DFT results

Calculations on chalcostibite CuSbS2 (space group Pnma) with r²SCAN+D3(BJ) yield a theoretical VBM–CBM gap of 1.00 eV. Measurements on CuSbS2 (Pnma) find an optical gap of 1.4 eV (taken as an indirect edge, at an unstated temperature, by diffuse reflectance, on a powder).
Calculations on tetragonal ZnY₂GeN₄ (space group I-4, no. 82) with HSE06 yield a theoretical minimum direct band gap of 3.395 eV.
Calculations on rhombohedral VLa₂CaO₆ (space group R-3, no. 148) with HSE06 yield a minimum optical phonon frequency ω_min at the Γ point (imaginary modes negative) of -91.64 cm⁻¹.
Calculations on hexagonal ZrBe₅ (space group P6/mmm, no. 191) with SevenNet-l3i5 (machine-learned potential) yield an atomic volume of 10.4 Å³ per atom.
With r2SCAN, we obtain for monoclinic Zn₃MgCl₈ (space group C2, no. 5) an average electronic part of the relative permittivity of 2.689 and a polarization-averaged long-wavelength refractive index of 1.640.
Calculations on tetragonal Tl₂ZnSe₄ (space group I-42m, no. 121) with HSE06 yield a theoretical minimum direct band gap of 0.786 eV.
With rSCAN, we obtain for Ca3HgZn2Te6 (space group P3m1) a theoretical minimum direct band gap of 0.939 eV.
With r2SCAN, we obtain for rhombohedral Zn₇S₂Se₃Te₂ (space group R3m, no. 160) a formation energy of -0.76 eV atom⁻¹.